Q: What does PBEsol give for Cu2O [Pn-3m, no. 224] (remark: without LO-TO splitting)?
A: The maximum zone-center phonon frequency (no LO-TO splitting) is 659 1/cm.
When it is measured, the highest zone-centre phonon is 605 cm⁻¹ (cuprite, single crystal, infrared reflectance with Kramers-Kronig transformation).

Q: What does PBEsol give for TiGeO4 [Cmmm] (remark: doubtful)?
A: The mean electronic dielectric constant ε∞ is 5.975 and the mean long-wavelength refractive index is 2.444.

Q: What does r2SCAN give for Mo3Al5 [P4/mmm, no. 123] (+3% shear strain between [110] and [001])?
A: The mean NN distance is 2.687 Å, the shortest Al nearest-neighbour distance is 2.685 Å and the largest Al–ligand distance in the first coordination shell is 2.858 Å.

Q: What does PBE give for PdAu3Sn [P3m1, no. 156] (-1.5% biaxial strain in the (0001) plane)?
A: The D(E) averaged from about 0.2 eV below to about 0.2 eV above EF is 0.446 states/eV per atom and the half-trace of the in-plane stress tensor (compression negative) is -1.918 GPa.

Task: estimate the WC result for Au3Cu [Pm-3m].
Answer: mean magnitude of the group velocity on the Fermi surface 9.359 10⁵ m/s

Task: estimate the vdW-DF-cx result for 2H-WSe2 (-1.6% uniaxial strain along [1-100]) (remark: without LO-TO splitting).
Answer: maximum zone-center phonon frequency (no LO-TO splitting) 302 1/cm
In experiments on unstrained WSe2 (P63/mmc), the highest zone-centre phonon is 310 cm⁻¹ (resonant Raman scattering).

Task: estimate the PET-OMat-S (machine-learned potential) result for ordered Zr0.25Hf0.75Si [Pmm2, no. 25].
Answer: lowest q = 0 optical phonon frequency ν_opt (minus sign if imaginary) -96.64 1/cm

Task: estimate the SCAN result for V6CN5 [P2/m, no. 10] (remark: doubtful: it includes the strain energy of another functional's geometry).
Answer: enthalpy of formation -1.05 eV/atom